Computed values

r2SCAN predicts that Zn3Ga4Al3Ge3N13 [P63] has a bulk modulus B0 of 191 GPa.
r2SCAN, against HSE06's band edges gives interstitial H (H_{i}) in Li2Cu2SiTe3Se [Cm] a defect formation energy of interstitial hydrogen in the +1 charge state for EF at the top of the valence band of 1.16 eV.
r2SCAN+rVV10 predicts that Na2VCl6 [R-3] has a bulk modulus B0 of 17 GPa.
r2SCAN predicts that Rb4Sr4BiV3O16 [P-1] has a G-modulus of 22 GPa and a modulus of elasticity in tension of 58 GPa.
r2SCAN+rVV10 gives a neutral Pr vacancy defect (Vac_{Pr}) in Pr2Br5 [P21/m] (remark: 4f moments left out) a M_tot(with vacancy) − M_tot(pristine) of 3 Bohr magnetons.
r2SCAN predicts that Lu15In4HfN20H [R3m] has a total magnetic moment per atom of 0.00 Bohr magnetons per atom.
PBEsol predicts that LaHf2N3 [Immm] has a total magnetic moment per atom of 0.00 Bohr magnetons per atom.
r2SCAN predicts that YbV31C31H [C2/m] has a ρ of 6.10 g/cm³, a cohesive energy of 6.54 eV per atom and an electronic DOS g(EF) of 0.529 per eV per atom.
r2SCAN predicts that Ta4FeRu2 (001) [I4/mmm] (slab: large) has a meta-GGA (r2SCAN) adsorption energy for *H of -0.40 eV.
r2SCAN+rVV10 predicts that Be4TeSe3 [P3m1] has a heat of formation of -0.78 eV per atom.
r2SCAN+rVV10 predicts that KSc2AsS2 [P63/mmc] has a ρ of 3.37 g/cm³, an energy relative to competing phases of 11 meV per atom and a cohesive energy of 4.99 eV per atom.
r2SCAN+rVV10 predicts that Cs2Hf4Ta2N9 [C2/m] has a total magnetic moment per atom of 0.00 Bohr magnetons per atom.
r2SCAN gives Ni2Pt [C2/c] a heat of formation of -0.09 eV per atom.
HSE06 predicts that KAgGeF6 [P321] has a total magnetic moment per atom of 0.00 Bohr magnetons per atom.
r2SCAN+rVV10 predicts that LiIr [P-6m2] has a total magnetic moment per atom of 0.00 Bohr magnetons per atom.
HSE06 predicts that Cs4TlPb2SbF12 [R-3] has a volume per atom of 23.0 A^3/atom.
r2SCANh gives manganese dioxide [Pbca] a volume per atom of 9.5 A^3/atom. Measurements on MnO2 (P42/mnm) find a volume of 9.24 Å³/atom (diffraction).
r2SCAN gives Be11GeSe12 [P-31m] (remark: the magnetic order is undecided) a largest site-resolved magnetic moment of 0.11 Bohr magnetons, a Js of 0.02 T and an absolute DOS spin polarization at EF of 12 %.
r2SCAN+U predicts that MoTeO6 [P21] has a volume per atom of 12.1 A^3/atom.
the study of adsorption in HSE06+D4 (starting from r2SCAN+rVV10's structures) gives half-Heusler HfPtSn (100) (slab: large) an E_ads of CO (HSE06+D4) of -1.84 eV.
r2SCAN predicts that ScMn6Ge6 [P6/mmm] has a G-modulus of 101 GPa and a modulus of elasticity in tension of 244 GPa.
HSE06 gives LaBO3 [Pnma] an optical permittivity ε_opt of 3.40, a minimum optical phonon frequency at q = 0 of 99 cm-1 and a highest zone-centre phonon wavenumber with the longitudinal-optical (LO) correction of 1419 cm-1.
r2SCAN predicts that LaSbN2 [Cc] has a computed bandgap energy of 1.26 eV.
r2SCAN+rVV10 gives CsCuSiS3 [C2/m] a total magnetic moment per atom of 0.00 Bohr magnetons per atom.
r2SCAN gives KTa8C4Se8 [P-3m1] a ρ of 8.22 g/cm³, an energy relative to competing phases of -11 meV per atom, a cohesive energy of 6.44 eV per atom and an electronic DOS g(EF) of 0.27 per eV per atom.
r2SCAN gives TiZn2Al [P4/mmm] a heat of formation of -0.36 eV per atom.
r2SCAN predicts that pyrite-type palladium diantimonide has a volume per atom of 23.1 A^3/atom. Experiment gives it a volume of 22.45 Å³/atom (diffraction).
r2SCAN gives CrBe31C16 [I-43m] a ρ of 2.60 g/cm³, an energy relative to competing phases of 75 meV per atom, a cohesive energy of 5.26 eV per atom and an electronic DOS g(EF) of 0.14 per eV per atom.
r2SCAN+rVV10 predicts that GeSi2O6 [C2] has an electron density-of-states effective mass of 0.51 mₑ, a hole DOS mass of 10.74 mₑ, a closest approach in energy of the next band to the lowest conduction band in the vicinity of the CBM of 3.65 eV, an effective electron mass mn* in the direction of lowest mass of 0.49 mₑ, an effective electron mass mn* in the direction of largest mass of 0.57 mₑ and an energy of the lowest opposite-spin conduction state above the conduction band minimum of 0.00 eV.
r2SCAN gives Ti5N6H2 [R-3m] a volume per atom of 9.1 A^3/atom.
r2SCAN gives FeNi11Ga2Al2 [P4/mmm] a largest site-resolved magnetic moment of 2.91 Bohr magnetons, a Js of 0.39 T, an absolute DOS spin polarization at EF of 59 % and an energy of the lowest non-ferromagnetic order relative to the ferromagnetic state of 96 meV per magnetic atom.
r2SCANh gives Ga32As8P23N [I222] a computed band gap with SOC of 1.59 eV, a ρ of 4.52 g/cm³ and an energy relative to competing phases of 29 meV per atom.